## rock-salt SnTe in Fm-3m
DFT-r2SCAN results
average volume per atom: 32.2 A^3/atom
expt.: volume 31.55 Å³/atom (diffraction)

## hexagonal Ta5NbN6 in P-6, No. 174
PET-OMAD-S (machine-learned potential) results
average volume per atom: 11.3 A^3/atom

## tetragonal TaRuCoAl in P4mm, No. 99, at 2 GPa
MACE-MPA-0 (machine-learned potential) results
average volume per atom: 13.9 A^3/atom

## tetragonal BaSrTi2O6 (BST50) in P4/mmm, No. 123, +1.5% biaxial strain in the (001) plane
CHGNet 0.3.0+D3(BJ) (machine-learned potential) results
average volume per atom: 12.7 A^3/atom

## trigonal Al3BN4 in P3m1, No. 156
DFT-r2SCAN results
average volume per atom: 9.3 A^3/atom

## hexagonal MnPtAs in P-62m, No. 189, spins ferromagnetic
DFT-PBE results
average volume per atom: 16.3 A^3/atom

## orthorhombic Zr2TiSiO8 in Cmm2, No. 35
DFT-PBE results
average volume per atom: 11.1 A^3/atom

## orthorhombic Pb4SSe3 in Imma, No. 74
DFT-r2SCAN results
remark: doubtful: the cells may differ in a second way, such as a distortion that only some of them made, so their differences needn't come from the stated change
average volume per atom: 28.6 A^3/atom

## tetragonal InAlP2 in P-4m2, No. 115, -0.8% biaxial strain in the (001) plane
DFT (LDA) results
average volume per atom: 22.1 A^3/atom

## 33R-silicon carbide, +3% uniaxial strain along [11-20]
PET-OMat-S (machine-learned potential) results
average volume per atom: 10.7 A^3/atom
expt.: unstrained SiC (P3m1): volume 10.33 Å³/atom (diffraction)

## trigonal SiGe in P3m1, No. 156, +2.4% uniaxial strain along [11-20]
DFT-PBEsol results
average volume per atom: 21.7 A^3/atom

## trigonal Cu2SSe in P3m1, No. 156
SevenNet-0 (machine-learned potential) results
average volume per atom: 18.4 A^3/atom

## rhombohedral CaCN2 (calcium cyanamide) in R-3m, No. 166, +1.2% uniaxial strain along [11-20]
SCAN results
average volume per atom: 14.4 A^3/atom
expt.: unstrained CaCN2 (R-3m): volume 14.54 Å³/atom (diffraction)

## alpha-cobalt
DFT-PBE results
average volume per atom: 10.8 A^3/atom
expt.: volume 11.07 Å³/atom (diffraction)

## hcp zirconium
DFT-r2SCAN results
average volume per atom: 23.5 A^3/atom
expt.: volume 23.28 Å³/atom (diffraction)

## monoclinic InGaAl2Sb4 in Pm, No. 6
DFT-PBE results
average volume per atom: 31.6 A^3/atom

## CdHgSeTe in R3m, -1% uniaxial strain along [0001]
PET-OMAD-S (machine-learned potential) results
average volume per atom: 31.3 A^3/atom

## Pt3TeO6 in R3
CHGNet 0.3.0 (machine-learned potential) results
remark: doubtful: it relaxed to a cell whose proportions differ from the given one's by over 8%
average volume per atom: 14.7 A^3/atom

## inverse perovskite Ba3PbO
vdW-DF-cx results
average volume per atom: 32.2 A^3/atom
expt.: volume 32.54 Å³/atom (diffraction)

## monoclinic Hf4SSe7 in Cm, No. 8, +2.4% biaxial strain in the (100) plane
PBE+D3(BJ) results
average volume per atom: 24.8 A^3/atom

## ZrGeSi2O8 in P2/m, +1% biaxial strain in the (100) plane
PET-OMat-S (machine-learned potential) results
average volume per atom: 9.8 A^3/atom

## InGa3Al2N6 in P3m1
DFT-PBEsol results
average volume per atom: 11.7 A^3/atom

## γ-MoC in P-6m2
MACE-MPA-0 (machine-learned potential) results
average volume per atom: 10.3 A^3/atom

## wurtzite indium nitride in P63mc, No. 186
DFT-PBE results
average volume per atom: 16.0 A^3/atom
expt.: volume 15.39 Å³/atom (diffraction)

## tetragonal KHgH2S2 in P-4m2, No. 115, at 8 GPa
PBE+D3(BJ) results
average volume per atom: 15.9 A^3/atom

## orthorhombic Ni2GeSi in Pmn21, No. 31
PW91 results
average volume per atom: 13.1 A^3/atom

## InOF in Fddd
SevenNet-0+D3(BJ) (machine-learned potential) results
average volume per atom: 13.0 A^3/atom
expt.: volume 12.48 Å³/atom (diffraction)

## trigonal AuCuSnBi in P3m1, No. 156
DFT-PBE results
average volume per atom: 23.0 A^3/atom

## ScGaN2 in P-4m2
SevenNet-l3i5 (machine-learned potential) results
average volume per atom: 13.3 A^3/atom

## cubic KCdCl3 (potassium cadmium trichloride) in Pm-3m, No. 221
PW91 results
average volume per atom: 29.0 A^3/atom

## LiRhIn2 in Fm-3m
rSCAN results
average volume per atom: 16.9 A^3/atom

## SnMo3Se8 in Imm2
PBE+D3(BJ) results
average volume per atom: 21.2 A^3/atom